Simulation summary

formula	symmetry	functional	remark	magnetic moment [μB per atom]	lab value
Fe5Pt6Ge	Immm	r2SCAN meta-GGA	-	1.5	-
K3Ge(OH)S3·H2O	P-1	r²SCAN+rVV10	-	0.0	-
BaAg2F4	Pnma	r2SCAN meta-GGA	-	0.0	-
Mo2NiB2	Immm	r2SCAN meta-GGA	-	0.0	-
lithium nitrate	R-3c	r2SCAN meta-GGA	-	0.0	-
Sc16O15	R-3m	r2SCAN meta-GGA	-	0.0	-
Mn2Ti3O8	P4332	r2SCAN meta-GGA	-	0.0	-
Ca2BiO2(AsO4)	Cmc21	HSE06 hybrid DFT	-	0.0	-
Tl2HgSnTe4	I-42m	HSE06 hybrid DFT	-	0.0	-
Er2B4C	Immm	r2SCAN meta-GGA	4f moments left out	0.0	-
Er2Cu3In5	Cmc21	r2SCAN meta-GGA	4f moments left out	0.0	-
β-cadmium diphosphide	-	HSEsol	-	0.0	-
Ag8Bi7GaF32	C2/m	r²SCAN0	-	0.0	-
Th3Si2S	Immm	r2SCAN meta-GGA	-	0.0	-
double perovskite tricalcium tellurate	-	r²SCAN+rVV10	-	0.0	-
K4ZnAs2	R-3m	r²SCAN+rVV10	-	0.0	-
monoclinic Gd2MoO6	-	r²SCAN+rVV10	the magnetic order is undecided	0.0	-
Dy6C3S2	C2/m	r2SCAN meta-GGA	4f moments left out; the magnetic order is undecided	0.1	-
zirconium dodecaboride	Fm-3m	r²SCAN+rVV10	-	0.0	-
laitakarite (Bi4Se3)	-	optB86b-vdW	-	0.0	-
MgNi2O3	Immm	r²SCAN+U	-	0.0	-
InZr2S4	P2/m	r²SCAN+rVV10	-	0.0	-
Ni2BiTe	P-6m2	r²SCAN+rVV10	-	0.0	-
Cu10Cd3Zn2Sn5S20	C2	r2SCAN meta-GGA	-	0.0	-
Y16Bi15RuO48	P1	r2SCAN meta-GGA	the magnetic order is undecided	0.0	-
Ni7Sn	P-6m2	r2SCAN meta-GGA	-	0.5	-
6H-BaFeO3	P63/mmc	r2SCAN meta-GGA	-	0.7	BaFeO3 (cubic perovskite, Pm-3m): saturation moment per atom 0.7 μB (powder, in a saturating field, magnetisation)
BiScTeO6	P-31c	r²SCAN+rVV10	-	0.0	-
Hg2OS	I-42d	r2SCAN meta-GGA	-	0.0	-
In2BiAs	I-42d	r2SCAN meta-GGA	-	0.0	-
lithium nitridovanadate	P-43m	r2SCAN meta-GGA	-	0.0	-
SrNi3Sb2	C2/m	r2SCAN meta-GGA	the magnetic order is undecided	0.0	-